Simulation summary

| crystal | space group | case | method | remark | result | expt. |
|---|---|---|---|---|---|---|
| NiAg<sub>5</sub> | Cmmm, No. 65 | - | r2SCAN meta-GGA | - | DOS within ~0.2 eV of E<sub>F</sub> 0.349 states/eV per atom | - |
| FeRh<sub>3</sub>Al<sub>2</sub> | P4/mmm, No. 123 | - | DFT (PBEsol) | - | m<sub>L</sub> (most magnetic element) 0.050 μ_B; VRH Poisson's ratio 0.297; longitudinal acoustic velocity (polycrystalline average) 6.296 km s⁻¹; aggregate shear-wave velocity V<sub>S</sub> 3.383 km s⁻¹; Debye temperature from elastic constants 477.6 K | - |
| W<sub>2</sub>MnPtNi<sub>2</sub> | P4mm, No. 99 | - | r²SCAN+SOC | not the ground state | magnetic moment 0.66 μ_B/atom | - |
| Zr<sub>4</sub>Pt<sub>2</sub>NiPd | P1, No. 1 | P1 ordering, 56% unlike pairs | HSE06 hybrid DFT | doubtful: it includes the strain energy of another functional's geometry | relative energy E<sub>rel</sub> (reference: Pm ordering) -2.466 meV per atom | - |
| VWAl | P3m1, No. 156 | - | TPSS | - | E<sub>f</sub> -0.13 eV per atom | - |
| MnAg<sub>5</sub> | Cmmm, No. 65 | - | DFT-LDA | doubtful: it includes the strain energy of another functional's geometry | E<sub>f</sub> 0.26 eV per atom | - |
| TaV2Cr4Mo | Pmmm | - | LAK | doubtful: it includes the strain energy of another functional's geometry | E<sub>f</sub> 0.34 eV per atom | - |
| ordered Ga<sub>0.6</sub>Al<sub>0.4</sub>P<sub>0.8</sub>Sb<sub>0.2</sub> | Imm2, No. 44 | - | GW (G0W0@r²SCAN) | - | calculated smallest valence-to-conduction band gap at the same k-point 1.677 eV | - |
| Zr<sub>3</sub>Ti<sub>3</sub>GaBi<sub>2</sub> | P-62m, No. 189 | +2.4% (0001) biaxial strain | MACE-MPA-0 (machine-learned potential) | - | E<sub>strained</sub> − E<sub>unstrained</sub> 13.98 meV per atom; mean in-plane stress (negative in compression) 4.255 GPa | - |
| In4Al2PAs5 | P3m1 | - | PET-OMat-S+D3(BJ) (machine-learned potential) | - | incompressibility 61 GPa | - |
| PbGeP<sub>2</sub> | I-42d, No. 122 | constrained to the CdGeP<sub>2</sub> lattice | DFT (PBEsol) | - | DOS within ~0.2 eV of E<sub>F</sub> 0.371 states/eV per atom | - |
| NaF<sub>5</sub> | I4<sub>1</sub>/amd, No. 141 | - | DFT (PBEsol) | - | median photon energy of the optical transitions 1.534 eV | - |
| Zr<sub>3</sub>Mo<sub>3</sub>Ge<sub>2</sub>Si | P-62m, No. 189 | - | DFT (PBEsol) | - | softest optical mode frequency at q = 0 (negative if unstable) 118.8 cm⁻¹ | - |
| orthorhombic perovskite calcium zirconate | - | - | HSE06 hybrid DFT | - | maximum first-shell O–neighbour separation r<sub>max</sub> 2.455 angstrom | - |
| In<sub>3</sub>Se<sub>2</sub> | R-3m, No. 166 | - | LAK | doubtful: it includes the strain energy of another functional's geometry | E<sub>f</sub> -0.48 eV per atom | - |
| ordered Al<sub>0.5</sub>Ga<sub>1.5</sub>Si<sub>2</sub>O<sub>7</sub> | P1, No. 1 | - | SevenNet-0 (machine-learned potential) | - | softest optical mode frequency at q = 0 (negative if unstable) 115.4 cm⁻¹ | - |
| CaTa<sub>7</sub>O<sub>9</sub> | P4/mmm, No. 123 | - | r2SCAN meta-GGA | - | elastic modulus C<sub>33</sub> 410.5 GPa; elastic modulus C<sub>44</sub> 79.14 GPa; VRH Poisson's ratio 0.273; longitudinal acoustic velocity (polycrystalline average) 5.981 km s⁻¹; aggregate shear-wave velocity V<sub>S</sub> 3.343 km s⁻¹; Debye temperature from elastic constants 477.4 K | - |
| Y<sub>2</sub>S<sub>2</sub>Se | C2/m, No. 12 | - | DFT (PBEsol) | - | electron band mass 0.42 m0 | - |
| CsGaTe<sub>2</sub> | Ama2, No. 40 | - | r2SCAN meta-GGA | - | E<sub>f</sub> -0.85 eV per atom | - |
| Cr<sub>6</sub>SnP | Pm-3, No. 200 | - | SevenNet-l3i5 (machine-learned potential) | - | incompressibility 268 GPa | - |
| sulfur | Pnnm, No. 58 | under 6 GPa | r²SCAN+D3(BJ) | - | volume per atom 20.0 Å^3/atom | S (Pnnm) at ambient pressure: volume 26.05 Å³/atom (diffraction) |
| Y6Co4AgAu | I4/mmm | - | GAM | - | calculated VBM–CBM gap 0.00 eV | - |
| Ti5Co4Al | P4/mmm | - | SevenNet-l3i5 (machine-learned potential) | - | volume per atom 13.7 Å^3/atom | - |
| Ni<sub>2</sub>Co<sub>3</sub>RuSi<sub>4</sub> | Fmm2, No. 42 | - | r2SCAN meta-GGA | - | DOS within ~0.4 eV of E<sub>F</sub> 0.606 states/eV per atom; relative energy E<sub>rel</sub> (reference: P2/m ordering) 3.082 meV per atom | - |